1. LiErSe2 [R-3m]: GW (G₀W₀@r2SCAN) (remark: 4f levels left out) calculated direct band gap 4.43 eV, quasiparticle weight at the valence band maximum 0.79, spectral weight of the quasiparticle peak at the CBM 0.80
2. Co2 K2 Na4 O5 [P4₂/mnm]: HSE06 calculated direct band gap 3.21 eV
3. B1 La3 O9 W1 [P6₃]: GW (G₀W₀@r2SCAN) calculated direct band gap 5.29 eV, quasiparticle weight at the valence band maximum 0.76, spectral weight of the quasiparticle peak at the CBM 0.80, calculated band gap with SOC 5.24 eV, calculated lowest direct bandgap including spin-orbit interaction 5.26 eV
4. Nb1 O6 Ti2 [P-31m]: HSE06 calculated direct band gap 1.13 eV
5. Cu1 F6 Mg2 [Cmce]: r2SCAN+U calculated direct band gap 3.68 eV
6. sillimanite (Al2SiO5) [Pnma]: GW (G₀W₀@r2SCAN) calculated direct band gap 8.91 eV, quasiparticle weight at the valence band maximum 0.81, spectral weight of the quasiparticle peak at the CBM 0.87 [measured: band gap = 9.1 eV (single crystal, XPS valence edge plus core-level electron energy loss onset)]
7. Na3 O6 Rh1 Sc2 [C2/m]: HSE06 calculated direct band gap 4.08 eV, calculated band gap with SOC 3.96 eV
8. Cu3 K3 S7 Th2 [Cmcm]: r2SCAN calculated direct band gap 1.61 eV, calculated band gap with SOC 1.60 eV [measured: optical gap = 2.49 eV (at an unstated temperature, by optical spectroscopy)]
9. C₁₁H₁₁BrN₂O₂ [P2₁]: HSE06 calculated direct band gap 2.44 eV, calculated band gap with SOC 2.44 eV
10. K8 Mo6 O24 Th1 [P-1]: HSE06 calculated direct band gap 5.54 eV, calculated band gap with SOC 5.54 eV, calculated lowest direct bandgap including spin-orbit interaction 5.54 eV
11. F6 H1 K1 Ti1 [P1]: HSE06 calculated direct band gap 7.15 eV, calculated band gap with SOC 7.14 eV
12. Ca1 Mo2 O11 Se2 [P-1]: HSE06 calculated direct band gap 3.76 eV, calculated band gap with SOC 3.68 eV
13. NaAgPuSe3 [Cmcm]: HSE06 calculated direct band gap 1.04 eV
14. At1 In1 O1 [Pmmn]: HSE06 calculated direct band gap 1.35 eV, calculated band gap with SOC 0.41 eV, calculated lowest direct bandgap including spin-orbit interaction 0.56 eV
15. Fe1 La2 N3 [C2/c]: HSE06 calculated direct band gap 1.66 eV
16. Cs5 I6 K1 [C2/m]: r2SCAN+rVV10 calculated direct band gap 4.41 eV, calculated band gap with SOC 4.10 eV